GeAs2Te [R3m]; r2SCAN+rVV10; magnetic moment per atom 0.0 Bohr magnetons per atom
TlLu3C [Pm-3m, no. 221]; r2SCAN; shear modulus G 82 GPa; Young's modulus E 191 GPa
MgBF4I [P4_2/ncm, no. 138]; HSE06; calculated direct gap Eg^dir 5.25 eV
MnO(OH) [Pmn21]; r2SCAN+rVV10; ΔEf -1.8 eV per atom [experimental value: MnO(OH) (monoclinic, P21/c): formation enthalpy -577 kJ/mol (298 K)]
BiAgSe2 [Fd-3m, no. 227]; r2SCAN+rVV10; V/N 24 Å^3/atom [experimental value: BiAgSe2 (R-3m): volume 24.77 Å³/atom (diffraction)]
BiRhCa [Pnma, no. 62]; HSE06; calculated electronic band gap 0.0 eV
CrMgP2O7 [P2, no. 3]; r2SCANh; electronic band gap (r2SCANh hybrid meta-GGA) 4.16 eV; difference between the direct and fundamental band gaps (r2SCANh) 0.00 eV
Nb2Cu3Tl3S8 [C2, no. 5]; r2SCAN+rVV10; energy liberated on incorporation of O2 5.03 eV per molecule; first-step O2 uptake by mass 4.2 %
FeLiF4 [Cmc2_1, no. 36]; r2SCAN+U; V/N 12 Å^3/atom
AgPbSF [P4/nmm]; HSE06; calculated electronic band gap 2.2 eV
Na2C2 [C2/m, no. 12]; r2SCAN; calculated electronic band gap 4.4 eV
MgRhF7 [Imma]; HSE06; calculated electronic band gap 2.3 eV